DFT results

We ran hybrid DFT (HSE06) on CuGe$_{2}$Bi$_{3}$ in Imm2 and found that its mean density of states in a window of roughly ±0.2 eV centred on E$_{F}$ is 0.142 states/eV per atom. When InAl$_{5}$As$_{3}$P$_{3}$ in P3m1 is calculated with r2SCAN-L, the CBM effective mass is 0.35 m0. We ran hybrid DFT (HSE06) on Ag$_{2}$CuAsSe$_{4}$ in I$\bar{4}$ and found that its CBM effective mass is 0.09 m0. When Sr2RuN2 in I4/mmm is calculated with MS-B86bl, the atomic volume is 19.8 Å^3/atom. When Na4ZnSb2 in R-3m is calculated with DFT-PBEsol, the lowest zone-center optical phonon frequency (negative if imaginary) is 19.62 cm-1. We ran DFT (r2SCAN) on Al$_{3}$PAsSb in Cm and found that its min. As–1NN distance is 2.462 angstrom and its longest As–X distance (X = first-shell neighbor) is 2.476 angstrom. When Cu$_{2}$CdSiSeTe$_{3}$ in Cm (-2% uniaxial strain along [100]) is calculated with HISS (remark: without LO-TO splitting), the highest phonon wavenumber at q = 0 (without LO–TO splitting) is 406 cm-1. When Ti$_{3}$Ru$_{4}$Ir in R$\bar{3}$m is calculated with PET-MAD-S 1.6 (machine-learned potential), the atomic volume is 14.3 Å^3/atom. When ZrCo$_{4}$Sn in F$\bar{4}$3m is calculated with hybrid DFT (HSE06), the formation energy per atom is -0.30 eV atom⁻¹. When Hf2InS in R3m is calculated with PET-MAD-S 1.6 (machine-learned potential), the lowest zone-center optical phonon frequency (negative if imaginary) is 64.09 cm-1. We ran BLYP on antifluorite Mg$_{2}$C (+3% biaxial strain in the (001) plane, other dimensions held) (remark: without LO-TO splitting) and found that its highest phonon wavenumber at q = 0 (without LO–TO splitting) is 363 cm-1. When Al$_{3}$B$_{2}$As$_{5}$ in R3m (on the lattice of Al3B2P5) is calculated with TASK, the calculated direct gap E$_{g}$,dir is 1.539 eV. We ran EAM (force field) on CuAg in Pmmn and found that its atomic volume is 14.9 Å^3/atom. When NbRh$_{3}$ in Pm$\bar{3}$m (-1.5% biaxial strain in the (110) plane) is calculated with hybrid DFT (HSE06), the calculated bandgap is 0.00 eV. We ran DFT-PBEsol on LaGaSe$_{2}$ in P2$_{1}$ (+3% biaxial strain in the (001) plane) (remark: without LO-TO splitting) and found that its highest phonon wavenumber at q = 0 (without LO–TO splitting) is 211 cm-1. We ran LDA (VWN) on TiCo$_{4}$Ga in F$\bar{4}$3m and found that its mean density of states in a window of roughly ±0.2 eV centred on E$_{F}$ is 1.433 states/eV per atom, its spin polarization near the Fermi level is -39.58 % and its max. atomic spin moment m$_{s}$ is 0.630 Bohr magnetons. When LiZrRhSi in F$\bar{4}$3m is calculated with BEEF-vdW, the calculated direct gap E$_{g}$,dir is 1.874 eV. When Cs$_{5}$AgCl$_{4}$ in I4/mmm (+1.6% uniaxial strain along [001]) is calculated with PET-MAD-S 1.6 (machine-learned potential), the atomic volume is 44.8 Å^3/atom. When wolframite NiWO$_{4}$ (-2% biaxial strain in the (001) plane) is calculated with DFT-PBEsol (remark: not the ground state), the atomic volume is 10.1 Å^3/atom. When unstrained NiWO4 (P2/c) is measured, the volume is 10.65 Å³/atom (diffraction). When Hf$_{4}$GaAlN$_{2}$ in P$\bar{6}$m2 (on the lattice of Ti4GaAlN2) is calculated with DFT-PBEsol, the mean density of states in a window of roughly ±0.2 eV centred on E$_{F}$ is 0.292 states/eV per atom. When Nb$_{3}$C in Cmcm is calculated with DFT (r2SCAN), the mean density of states in a window of roughly ±0.2 eV centred on E$_{F}$ is 0.442 states/eV per atom. When Ca$_{2}$CdZnO$_{4}$ in I$\bar{4}$2m is calculated with TASK, the calculated direct gap E$_{g}$,dir is 3.223 eV. When ZnTiN$_{2}$ in I$\bar{4}$2d is calculated with DFT-PBEsol, the lowest zone-center optical phonon frequency (negative if imaginary) is 151.8 cm-1, the ⟨ε$_{∞}$⟩ is 8.202, the isotropic average of the lattice thermal conductivity tensor at 300 K is 25.90 W/m·K, the c-axis lattice thermal conductivity at 300 K is 27.83 W/m·K, the lattice thermal conductivity (κ$_{xx}$ + κ$_{yy}$ + κ$_{zz}$)/3 at 300 K with one isotope per element is 27.04 W/m·K and the long-wavelength index of refraction (isotropic average) is 2.864. When Al$_{2}$Ga$_{3}$N$_{3}$O$_{3}$ in Pmm2 is calculated with hybrid DFT (HSE06), the formation energy per atom is -1.51 eV atom⁻¹. We ran DFT-PBEsol on AuInSn in P4/nmm and found that its lowest zone-center optical phonon frequency (negative if imaginary) is 26.06 cm-1. We ran DFT-PBEsol on Ca3SeTe2 in P-3m1 and found that its formation energy per atom is -1.77 eV atom⁻¹. We ran DFT (r2SCAN) on RbAlSi in P-6m2 and found that its mass density is 2.561 g/cm3, its ⟨d$_{NN}$⟩ is 2.904 angstrom, its cell parameter a is 4.245 angstrom, its c-axis length is 5.839 angstrom and its average nearest-neighbor distance at the 18-coordinate Rb site is 3.956 angstrom. We ran DFT-PBEsol on Rb3K3OSe2 in Fmm2 and found that its CBM effective mass is 0.27 m0. We ran PET-MAD-S 1.6+D3(BJ) (machine-learned potential) on Li2O in Fm-3m (+0.8% biaxial strain in the (110) plane) and found that its strain energy E$_{s}$ is 0.692 meV/atom and its average in-plane normal stress (+ tensile, − compressive) is 1.772 GPa. We ran DFT-PBEsol on MgY$_{2}$Cu in P4mm and found that its lowest zone-center optical phonon frequency (negative if imaginary) is 86.16 cm-1. When Ca$_{2}$Mg$_{2}$SeS$_{3}$ in Amm2 is calculated with hybrid DFT (HSE06) (remark: doubtful: the cell and its end members may not have kept one structure), the CaMgS$_{2}$–CaMgSe$_{2}$ mixing energy (Cmcm endmembers as reference) is 9.605 meV/atom. We ran DFT (r2SCAN) on Lu3ScS4F4 in I4mm and found that its frequency of the highest optical mode at Γ in the computed cell is 405.7 cm-1 and its ScSF–LuSF mixing energy (P4/nmm endmembers as reference) is 8.576 meV/atom.